Simulation summary

With SevenNet-l3i5 (machine-learned potential), we obtain for Ca2ZrTiO6 in I4/m a cell volume per atom of 12.5 Å³ per atom.
Calculations on LaCu in Pm-3m with PET-OMAD-S (machine-learned potential) yield a cell volume per atom of 22.9 Å³ per atom.
With DFT (PBEsol), we obtain for PbSiO4 in I-4m2 a cell volume per atom of 12.2 Å³ per atom.
Calculations on Ba3SnTi2O9 in Amm2 with MACE-MPA-0+D3(BJ) (machine-learned potential) yield a cell volume per atom of 13.5 Å³ per atom.
With MACE-MPA-0 (machine-learned potential), we obtain for Ga2AlSb3 in Imm2 (+2% uniaxial strain along [100]) a cell volume per atom of 30.1 Å³ per atom.
Calculations on CuNi3Ag2Sn2 in Pmm2 with SevenNet-l3i5 (machine-learned potential) yield a cell volume per atom of 15.2 Å³ per atom.
Calculations on CdI2-type hafnium(IV) selenide with optB88-vdW yield a cell volume per atom of 25.6 Å³ per atom.
Calculations on CuPt-ordered InGaAs2 in R3m with DFT (PBEsol) yield a cell volume per atom of 25.5 Å³ per atom.
With DFT (PBEsol), we obtain for coesite (silicon dioxide) ((001)-plane biaxial strain: -3%) a cell volume per atom of 11.1 Å³ per atom. In experiments on unstrained SiO2 (C2/c), the volume is 12.71 Å³/atom (diffraction).
With DFT (PBEsol), we obtain for Ca6MnN5 in P6_3/mcm (ferromagnetic configuration) a cell volume per atom of 16.7 Å³ per atom.
With r2SCAN meta-GGA, we obtain for WO3 in P-421m a cell volume per atom of 14.0 Å³ per atom. In experiments on WO3 (P21/c), the volume is 13.22 Å³/atom (diffraction).
Calculations on In3GaTe4 in I422 (1.5 GPa) with DFT (PBE) yield a cell volume per atom of 30.0 Å³ per atom.
With DFT (PBE), we obtain for PdPb2 in I4/mcm ((001)-plane biaxial strain: +1.5%) a cell volume per atom of 24.8 Å³ per atom. In experiments on unstrained PdPb2 (I4/mcm), the volume is 22.95 Å³/atom (diffraction).
Calculations on Nd3Cr2Si7 in R-3m with DFT (PBE) yield a cell volume per atom of 17.6 Å³ per atom.
With DFT (PBE), we obtain for ZnAg3 in Cmmm a cell volume per atom of 17.1 Å³ per atom.
With MACE-MPA-0+D3(BJ) (machine-learned potential), we obtain for W2Mo2S7Se in P3m1 a cell volume per atom of 18.1 Å³ per atom.